Crystal & Symmetry & System & experiment & Functional & Remark & Result \\
\hline
Ag2InGaTe4 & I-4 & at 8 GPa & AgGa0.5In0.5Te2 (alloy, I-42d): band gap = 1.16 eV (film, 295 K, optical absorption edge) & r2SCANh & - & theoretical band gap 1.64 eV \\
ZnCu2SiS2Se2 & Fmm2 & - & - & r2SCAN+D3(BJ)-ATM & - & volume 19.2 Å³/atom \\
InSbSnS & R3m & - & - & DFT-PBEsol & - & volume 29.8 Å³/atom \\
HgCd3STe3 & P3m1 & - & - & HISS+SOC & - & theoretical band gap 0.64 eV \\
calcium palladium indium nitride (Ca2PdInN) & P4/mmm & - & - & DFT-HSE06 & - & lowest optical phonon at the zone centre (negative if imaginary) -73.27 cm⁻¹ \\
iron cobalt germanide (Fe2CoGe) & P4/mmm & - & - & MACE-MPA-0 (machine-learned potential) & - & highest zone-centre vibration of the computed cell 271.6 cm⁻¹ \\
KCsH2I4 & I422 & - & - & TPSSh & - & volume 41.8 Å³/atom \\
CsLiZnS2 & I-4m2 & - & - & DFT-PBEsol & without LO-TO splitting & highest zone-center phonon 416 cm-1 \\
IrInO4 & P21/c & - & - & DFT-PBEsol & - & volume 11.7 Å³/atom \\
Mg2SnZnO4 & Pmm2 & - & - & RS-DDH & - & theoretical smallest direct gap 2.720 eV \\
TaW3 intermetallic & Cmcm & - & - & optB88-vdW & - & formation energy -0.09 eV/atom \\
magnesium mercury oxide (Mg3HgO4) & Pmmm & - & - & r2SCAN-L & - & hole mass (harmonic mean over directions) 1.116 m_e \\
CoPtAl2 intermetallic & P2_1 & - & - & PBEsol+DMFT & - & largest lasting moment of a d shell in the paramagnet 0.446 μB; largest instantaneous moment of a d shell 1.398 μB; mass enhancement of the quasiparticles 1.612 \\
BaSrPH & P63mc & - & - & DFT-HSE06 & - & theoretical smallest direct gap 2.622 eV \\
yttrium niobium oxide (YNbO4) & P2/c & - & - & SOGGA & - & lowest optical phonon at the zone centre (negative if imaginary) 145.2 cm⁻¹ \\
Ga2SSe2 & I4_1md & - & - & DFT-PBEsol & - & volume 27.2 Å³/atom \\
tantalum palladium antimonide (Ta2PdSb3) & P-4m2 & - & - & DFT-r2SCAN & - & theoretical band gap 0.00 eV \\
CdCN2 & R-3m & - & - & TM & - & theoretical smallest direct gap 2.319 eV \\
Ti2MnVPt4 & Cmmm & - & - & SevenNet-l3i5 (machine-learned potential) & - & lowest optical phonon at the zone centre (negative if imaginary) 12.43 cm⁻¹ \\
Al2Li2Se3Te & C2 & - & - & DFT-PBEsol & without LO-TO splitting & highest zone-center phonon 371 cm-1 \\
B2 AlPd & Pm-3m & - & - & DFT-PBEsol & - & volume 14.1 Å³/atom \\
CuC4N2H4Cl2 & C2/m & at 6 GPa & CuC4N2H4Cl2 (C2/m) at ambient pressure: volume = 11.75 Å³/atom (295 K, diffraction) & MACE-MPA-0+D3(BJ) (machine-learned potential) & - & volume 10.0 Å³/atom \\
BiInSb2Te6 & R3m & - & - & rVV10 & without LO-TO splitting & highest zone-center phonon 152 cm-1 \\
barium molybdenum oxide (BaMoO4) & Cmcm & - & - & DFT-r2SCAN & - & lowest optical phonon at the zone centre (negative if imaginary) 20.63 cm⁻¹ \\
Cd3Be2STe4 & R3m & - & - & DFT-HSE06 & - & volume 28.2 Å³/atom \\
Mg2Pd intermetallic & I4/mmm & - & - & DFT-r2SCAN & - & density of states within about 0.2 eV of the Fermi level 0.351 states/eV per atom; mean Fermi velocity 9.089 10⁵ m/s; Drude plasma energy (mean over directions) 7.231 eV; Drude plasma energy (in the basal plane) 7.440 eV; Drude plasma energy (along c) 6.795 eV; resistivity times mean free path, ρλ (mean over directions) 9.930 10⁻¹⁶ Ω m² \\
LaSbS2F2 & Pmn2_1 & +1.5% biaxial strain in the (001) plane & - & PET-OMAD-S (machine-learned potential) & - & volume 19.0 Å³/atom \\
ScAlN2 & P4/mmm & -1.2% biaxial strain in the (001) plane & - & DFT-r2SCAN & - & lowest optical phonon at the zone centre (negative if imaginary) 16.25 cm⁻¹ \\
BaSrLa2Ag8 intermetallic & Immm & - & - & r2SCAN+SOC & - & density of states within about 0.4 eV of the Fermi level 0.615 states/eV per atom \\
TiNbCr4 intermetallic & F-43m & - & - & SCAN & doubtful: it includes the strain energy of another functional's geometry & formation energy -0.08 eV/atom \\
SnSr3Li4SiN6 & Cm & - & - & DFT-PBEsol & - & electron effective mass 0.33 m_e \\
Al2Ga2Ba2Se3S5 & P1 & - & - & DFT (LDA) & doubtful: it includes the strain energy of another functional's geometry & formation energy -1.32 eV/atom \\